Calculated properties

Task: estimate the r²SCAN result for HfPdGe (P-62m, hexagonal).
Answer: shear modulus 70 GPa and Young's modulus 184 GPa

Q: What does r²SCAN give for V2SiB2 (P63/mmc)?
A: The shear modulus is 167 GPa and the Young's modulus is 404 GPa.

Task: estimate the r²SCAN result for LaYB4C4 (P4/m, tetragonal).
Answer: shear modulus 120 GPa and Young's modulus 294 GPa

Experimentally, NaMgF3 (Pnma) has a shear modulus of 46.7 GPa (single crystal, Brillouin spectroscopy).
Q: What does r²SCAN give for post-perovskite sodium magnesium fluoride?
A: The shear modulus is 38.6 GPa and the Young's modulus is 98 GPa.

Task: estimate the r²SCAN result for BaCdBi2 (I4/mmm).
Answer: shear modulus 21 GPa and Young's modulus 53 GPa

Q: What does GGA-PBE give for FeNiBeSi (P4/nmm)?
A: The shear modulus is 120 GPa and the Young's modulus is 303 GPa.

Task: estimate the r²SCAN+rVV10 result for hafnium pentatelluride (Cmcm, orthorhombic).
Answer: shear modulus 13 GPa and Young's modulus 33 GPa

Q: What does GGA-PBE give for WIrB (Pnma, orthorhombic)?
A: The shear modulus is 80.9 GPa and the Young's modulus is 220 GPa.

Q: What does r²SCAN give for tetragonal yttrium oxychloride (P4/nmm, tetragonal)?
A: The shear modulus is 37 GPa and the Young's modulus is 96 GPa.

Task: estimate the r²SCAN result for Gd2LuPt2 (P4/mbm, tetragonal).
Answer: shear modulus 23 GPa and Young's modulus 64 GPa

Q: What does r²SCAN give for Rh8Hg3Zn3Sn2 (Pm-3m, cubic)?
A: The shear modulus is 57 GPa and the Young's modulus is 154 GPa.

Q: What does r²SCAN give for PbNbSe2 (P-6m2, hexagonal)?
A: The shear modulus is 23 GPa and the Young's modulus is 62 GPa.

Task: estimate the GGA-PBE result for TmPd4In3 (Im-3m, cubic).
Answer: shear modulus 27.9 GPa and Young's modulus 77 GPa

Q: What does GGA-PBE give for NbNiAl (Cmcm)?
A: The shear modulus is 96.6 GPa and the Young's modulus is 245 GPa.

Q: What does r²SCAN give for cubic K2LiAlF6 (Fm-3m, cubic)?
A: The shear modulus is 32 GPa and the Young's modulus is 81 GPa.

Q: What does r²SCAN give for CaGeN2 (I-42d)?
A: The shear modulus is 54.7 GPa and the Young's modulus is 143 GPa.

Q: What does r²SCAN give for VWPt2 (P4/mmm, tetragonal)?
A: The shear modulus is 155 GPa and the Young's modulus is 391 GPa.

Task: estimate the r²SCAN result for sodium gallium hydride (P3_121, trigonal).
Answer: shear modulus 8.7 GPa and Young's modulus 22 GPa

Q: What does r²SCAN give for RbRh2Sb2 (I4/mmm, tetragonal)?
A: The shear modulus is 25 GPa and the Young's modulus is 62 GPa.

Q: What does GGA-PBE give for Mg6As2O11 (P-1)?
A: The shear modulus is 61 GPa and the Young's modulus is 156 GPa.

Task: estimate the r²SCAN result for AuIn3Bi (P4/nmm, tetragonal).
Answer: shear modulus 16 GPa and Young's modulus 42 GPa

Q: What does GGA-PBE give for Tb3Ta2B10 (P6/mmm, hexagonal)?
A: The shear modulus is 198.9 GPa and the Young's modulus is 455 GPa.

Q: What does r²SCAN give for NaPt6Zn4In (P4/mmm, tetragonal)?
A: The shear modulus is 60 GPa and the Young's modulus is 161 GPa.

Q: What does r²SCAN+rVV10 give for Re3SiAs6 (I4/mmm)?
A: The shear modulus is 124 GPa and the Young's modulus is 305 GPa.